RbSnI₃ (rubidium tin iodide) in Pm3̄m was studied in HSEsol, where its calculated E_g^dir equals 0.45 eV, its density ρ equals 4.18 g/cm³ and its E_hull (compound itself excluded from the hull) equals 42 meV/atom. sodium sulfate-III was studied in HSE06, where its V/N equals 12.6 Å³/atom. Measurements on it find a volume of 12.57 Å³/atom (diffraction). AuRbSeO₄ in P2₁/m was studied in r2SCAN+rVV10, where its V/N equals 17.7 Å³/atom. CuTlSe in P4/nmm was studied in HSE06, where its calculated E_g^dir equals 1.49 eV. Within optB86b-vdW, RhSiI in P4/nmm is found to have a density ρ of 5.15 g/cm³ and an electronic density of states at the Fermi level N(E_F) of 0.071 per eV per atom. Rb2AgPS4 in Ibam was studied in r2SCAN+rVV10, where its formation enthalpy equals -0.81 eV atom⁻¹. PtNiGd₂ in Fm3̄m was studied in r²SCAN, where its largest local moment equals 7.09 μB, its saturation magnetisation μ_0M_s equals 0.00 T, its abs(P(E_F)) equals 0.0 % and its energy of the lowest non-ferromagnetic order relative to the ferromagnetic state equals -2 meV per magnetic atom. Within PBE, ZnIr₂Ru in Cmcm is found to have a density ρ of 16.03 g/cm³, an E_hull (compound itself excluded from the hull) of 221 meV/atom, a cohesive energy of 5.52 eV atom⁻¹ and an electronic density of states at the Fermi level N(E_F) of 1.33 per eV per atom. Within r²SCAN, Pb₂Li₇ in P3̄m1 is found to have a magnetic moment per atom of 0.00 μB/atom. rock-salt scandium monosulfide was studied in PBE, where its formation enthalpy equals -1.89 eV atom⁻¹. When ScS (Fm-3m) is measured, the formation enthalpy is -413 kJ/mol (powder, 298 K, mass-loss Knudsen effusion). ThIrAl2Si in I4mm was studied in r²SCAN, where its V/N equals 18.9 Å³/atom. Cs5NaS2 in I4/mcm was studied in PBE, where its formation enthalpy equals -0.73 eV atom⁻¹. Within r2SCAN+rVV10, RhBiBr in P2₁/c is found to have a formation enthalpy of -0.19 eV atom⁻¹. Ta₂Gd₂C₃ in R3̄m was studied in r2SCAN+rVV10, where its calculated bandgap equals 0.00 eV. Na6O(SO4)2 in Fm-3m was studied in r²SCAN, where its density ρ equals 2.58 g/cm³, its E_hull (compound itself excluded from the hull) equals -13 meV/atom and its cohesive energy equals 4.11 eV atom⁻¹. Within r²SCAN, EuCuSi in P63/mmc is found to have a formation enthalpy of -0.49 eV atom⁻¹. Pd₃Sr₂Si in R3̄m was studied in r²SCAN, where its calculated bandgap equals 0.00 eV. Within r2SCAN+rVV10, Sn₂RbF₅ in P2₁/m is found to have a calculated bandgap of 3.49 eV. ZnEuSbH in P4/nmm was studied in r2SCAN+U, where its total-energy difference between valence configurations (trivalent minus divalent) equals 1.33 eV per ion and its (V_divalent − V_trivalent)/V_divalent equals 7.1 %. Within r²SCAN, LuBiF6 in P21/m is found to have a magnetic moment per atom of 0.00 μB/atom. Within r2SCAN+rVV10, AuSrCl in Pnma is found to have a G of 14 GPa and an E of 37 GPa. TcWNa₂O₆ in P2₁/m (element: Tc) was studied in PBEsol+U+V, where its mean U_LR equals 5.39 eV, its linear-response inter-site V averaged over the ligands equals 1.60 eV and its fraction of d character at the top of the valence band in PBEsol+U+V equals 33 %. B2 potassium fluoride was studied in r²SCAN, where its formation enthalpy equals -2.87 eV atom⁻¹. Measurements on KF (Fm-3m) find a formation enthalpy of -567 kJ/mol (298.15 K, National Bureau of Standards evaluated thermochemical data). Within DD-r2SCANH with spin-orbit coupling, CdB2O4 in Ama2 is found to have a calculated bandgap of 6.84 eV. Within r²SCAN, AlNiMnMg in F4̄3m is found to have a magnetic moment per atom of 1.00 μB/atom. In₃NiCa in Pnma was studied in r²SCAN, where its magnetic moment per atom equals 0.00 μB/atom. Within r2SCAN+U, VMnF₆ in R3̄ is found to have a formation enthalpy of -3.02 eV atom⁻¹. MnNa₂Te₂ in Ibam was studied in r²SCAN, where its magnetic moment per atom equals 0.00 μB/atom. LiAlSi4O10 in P2/c was studied in diffusion Monte Carlo on cohesion (with LDA's fixed nodes), where its cohesive energy E_coh from diffusion quantum Monte Carlo equals 6.35 eV atom⁻¹. Within r2SCAN+rVV10, CuCsBrCl₂ in I4/mcm is found to have a V/N of 27.0 Å³/atom. Within HSE06, AuLu₂O₂F₃ in C2/m is found to have a formation enthalpy of -3.22 eV atom⁻¹. Within r2SCAN+D3, Lu2(CN2)3 in R32 is found to have a magnetic moment per atom of 0.00 μB/atom.